NiAuIn (Imma), +3% uniaxial strain along [010]
functional: HSE06
remark: without LO-TO splitting
highest optical phonon frequency at Γ: 238 cm-1

La2CdO2 (I4/mmm)
functional: HSE06
remark: without LO-TO splitting
highest optical phonon frequency at Γ: 391 cm-1

Al2PtPd (P4/mmm)
functional: PET-OMat-S (machine-learned potential)
remark: without LO-TO splitting
highest optical phonon frequency at Γ: 332 cm-1

TiMo3S6Te2 (P3m1), -1.5% equibiaxial strain in (0001)
functional: r2SCAN+D3(BJ)
remark: without LO-TO splitting
highest optical phonon frequency at Γ: 455 cm-1

In5AlAs2Sb4 (P3m1), +2% equibiaxial strain in (0001)
functional: MACE-MPA-0 (machine-learned potential)
remark: without LO-TO splitting
highest optical phonon frequency at Γ: 295 cm-1

HfSi2GeO8 (Cmmm)
functional: r2SCAN
remark: without LO-TO splitting
highest optical phonon frequency at Γ: 912 cm-1

In4GaAs3Sb2 (R3m), +1% equibiaxial strain in (11-20)
functional: SOGGA
remark: without LO-TO splitting
highest optical phonon frequency at Γ: 215 cm-1

NbRh (P4/mmm)
functional: optB88-vdW
remark: without LO-TO splitting
highest optical phonon frequency at Γ: 214 cm-1

SrCuIn2Sn (I4mm)
functional: SevenNet-0 (machine-learned potential)
remark: without LO-TO splitting
highest optical phonon frequency at Γ: 164 cm-1

GaAl2N3 (Cc)
functional: PBEsol
remark: without LO-TO splitting
highest optical phonon frequency at Γ: 714 cm-1

Ag2SiS3 (C2/c)
functional: PBEsol
remark: without LO-TO splitting
highest optical phonon frequency at Γ: 524 cm-1

PbAs2Te4 (R-3m)
functional: LDA
remark: without LO-TO splitting
highest optical phonon frequency at Γ: 189 cm-1

cubic aluminium arsenide, +1.5% axial strain in the [110] direction
functional: PBEsol
remark: without LO-TO splitting
highest optical phonon frequency at Γ: 352 cm-1
expt.: unstrained AlAs (zinc blende, F-43m): highest zone-centre phonon 363 cm⁻¹ (Raman)

PdSnTe2 (R-3m)
functional: WC
remark: without LO-TO splitting
highest optical phonon frequency at Γ: 141 cm-1

Ti6Al2C (P4/mmm)
functional: HSE06
remark: without LO-TO splitting
highest optical phonon frequency at Γ: 713 cm-1

L12 Pt3In (Pm-3m), +1.2% uniaxial strain along [001]
functional: r2SCAN
remark: without LO-TO splitting
highest optical phonon frequency at Γ: 181 cm-1

CaAuInGa (C2/m), at 3 gigapascals
functional: PET-OMat-S (machine-learned potential)
remark: without LO-TO splitting
highest optical phonon frequency at Γ: 201 cm-1

WF3 (C2/m), +1.6% biaxial strain in the (001) plane
functional: r2SCAN+rVV10
remark: without LO-TO splitting
highest optical phonon frequency at Γ: 596 cm-1

SrPbHf2O6 (Imm2)
functional: r2SCAN
remark: without LO-TO splitting
highest optical phonon frequency at Γ: 824 cm-1

Mg2AlNO2 (Cmc21)
functional: r2SCAN+D3(BJ)
remark: without LO-TO splitting
highest optical phonon frequency at Γ: 793 cm-1

Hf3PtSe8 (P-3m1), +1.6% equibiaxial strain in (0001)
functional: HSE06+D3(BJ)
remark: without LO-TO splitting
highest optical phonon frequency at Γ: 246 cm-1

YAuOSe (Cmme)
functional: MACE-MPA-0 (machine-learned potential)
remark: without LO-TO splitting
highest optical phonon frequency at Γ: 445 cm-1

HfTiNb8 (Cmmm), +1.5% equibiaxial strain in (010)
functional: PBEsol
remark: without LO-TO splitting
highest optical phonon frequency at Γ: 221 cm-1

Ta6O (C2/m), -2.4% equibiaxial strain in (001)
functional: SevenNet-0 (machine-learned potential)
remark: without LO-TO splitting
highest optical phonon frequency at Γ: 322 cm-1

Ag2Zn2AlGaTe6 (P1), at 6 GPa
functional: PET-MAD-S 1.6 (machine-learned potential)
remark: without LO-TO splitting
highest optical phonon frequency at Γ: 361 cm-1

Be2Sn2P3As (C2), +2.4% equibiaxial strain in (001)
functional: r2SCAN
remark: without LO-TO splitting
highest optical phonon frequency at Γ: 521 cm-1

BaZn2Pb3S6 (C2/m)
functional: PBEsol
remark: without LO-TO splitting
highest optical phonon frequency at Γ: 286 cm-1

Ni5GeSi (P4/mmm)
functional: HSE06
remark: without LO-TO splitting
highest optical phonon frequency at Γ: 416 cm-1

SrMg2Bi2 (I4/mmm), -1% biaxial strain in the (001) plane
functional: PBEsol
remark: without LO-TO splitting
highest optical phonon frequency at Γ: 248 cm-1

Mn2Ru4Al3In3 (I4/mmm), in the Mn2Fe4Al3In3 lattice
functional: PBEsol
remark: doubtful: it relaxed to a cell whose proportions differ from the given one's by over 8%; without LO-TO splitting
highest optical phonon frequency at Γ: 332 cm-1

MgHg3S4 (P-4m2)
functional: PBEsol
remark: without LO-TO splitting
highest optical phonon frequency at Γ: 344 cm-1

Cd2Pb2SnS5 (R3m), on the lattice of Mg2Pb2SnS5
functional: PBEsol
remark: without LO-TO splitting
highest optical phonon frequency at Γ: 260 cm-1